MnFeNi6 in P4/mmm by PBE => density of states within about 0.2 eV of the Fermi energy 0.741 states/eV per atom, spin polarisation in the vicinity of the Fermi level -39.29 %, largest atomic spin magnetic moment 3.374 μ_B
Ga₄ZnMgO₈ in #216, constrained to the MgZnIn₄O₈ lattice by PBE0@PBE => computed minimum direct band gap 3.747 eV; vs experiment: unstrained Zn0.5Mg0.5Ga2O4 (alloy, spinel, Fd-3m): optical gap 4.75 eV (single crystal, optical absorption)
MnMgTe₂ in #156, constrained to the MgZnTe₂ lattice by PBEsol => computed E_g 0.19 eV
rocksalt lutetium monosulfide in #225 by PBEsol (remark: without LO-TO splitting) => highest-frequency Γ mode without LO–TO splitting 293 1/cm
Cd2ZnSe3 in P3m1, +1.5% biaxial strain in the (11-20) plane by PBEsol => orientationally averaged effective hole mass (harmonic average) 0.164 mₑ, energy difference ΔE with respect to the unstrained lattice 2.806 meV per atom, average in-plane stress (tensile positive) 1.261 GPa
GeBi₂Sb₂Te₇ in #164 by PBE (remark: doubtful: it includes the strain energy of another functional's geometry) => E_form -0.16 eV atom⁻¹
MoVN₂ in #166 by PBE (remark: doubtful) => mass per unit volume 7.686 g/cc, average nearest-neighbor distance 2.088 Å, lattice parameter a 2.949 Å, c-axis length 15.05 Å, mean distance between the vanadium site and the 6 closest atoms 2.060 Å
FeMn in #123 by MACE-MPA-0 (machine-learned potential) => V/N 10.8 Å³/atom
TiAlGeN in #187, P = 3 GPa by rev-vdW-DF2 => V/N 15.5 Å³/atom
magnesium phosphide (Mg₃P₂) in #164 by WC => electron effective mass m* 0.34 mₑ
ZrGeSi2O8 in P3 by r²SCAN => V/N 18.7 Å³/atom
CaSr₂Cl₆ in #139 by PBE => E_form -2.30 eV atom⁻¹
InAuBr₄ in #156 by PBE+D3(BJ) => computed E_g 0.00 eV
In3Ga2AlP6 in Cm, +2.25% biaxial strain in the (001) plane by LDA => lattice parameter a 21.14 Å, b-axis lattice constant 4.060 Å, c-axis length 6.801 Å, mass per unit volume 4.240 g/cc, average nearest-neighbor distance 2.405 Å, minimum first-shell distance around Al 2.376 Å
VTi₃Si₄ in #47, under uniaxial strain of -1.2% in the [100] direction by PBE => computed E_g 0.00 eV
Ni₄MnCo₂Fe in #115 by RPBE => V/N 11.6 Å³/atom
Pd₄SrBaP₄ in #12 by PBEsol (remark: doubtful: it includes the strain energy of another functional's geometry) => E_form -0.90 eV atom⁻¹
GaLiSSe in #156 by PBE+D4 => E_form -0.68 eV atom⁻¹
Pb₃RhLa in #107 by SevenNet-0 (machine-learned potential) (remark: doubtful: it relaxed to a cell whose proportions differ from the given one's by over 8%; without LO-TO splitting) => highest-frequency Γ mode without LO–TO splitting 152 1/cm
Ga₃InAs₃Sb in #8, under uniaxial strain of +4.5% in the [001] direction by PBEsol => V/N 26.2 Å³/atom
Ti3VO8 in Cmmm, +2.4% biaxial strain in the (001) plane by WC => largest atomic spin magnetic moment 0.728 μ_B
hafnium silicate (HfSiO₄) in #187 by r²SCAN => computed E_g 5.32 eV; vs experiment: HfSiO4 (amorphous): band gap 6.0 eV
VTaO₅ in #6, P = 1.5 GPa by MACE-MPA-0 (machine-learned potential) => V/N 13.0 Å³/atom; vs experiment: VTaO5 (Pnma) at ambient pressure: volume 16.19 Å³/atom (diffraction)
SnCl4 in P2/c by PBE+D3(BJ) => softest optical mode frequency at q = 0 (negative if unstable) 42.33 1/cm, mean clamped-ion dielectric constant 3.479, directionally averaged long-wavelength refractive index 1.865